First-principles data

We ran DFT-r2SCAN on scheelite-type MoO4Sr (remark: the highest of several in any direction) and found that its zone-center LO phonon frequency is 918 cm^-1. We ran r²SCAN+rVV10 on chalcopyrite LiGaTe2 (space group I-42d) and found that its E_coh is 3.13 eV per atom. We ran vdW-DF-cx on GaMnNi2 (space group Fm-3m, cubic) and found that its unit cell dimension a is 5.732 Å. Measurements on it find a = 5.825 Å (cubic L2_1 Heusler austenite, powder, neutron diffraction). We ran PBE0 on ZB InP and found that its bulk modulus B_0 is 70 GPa. When it is measured, the bulk modulus is 72.5 GPa.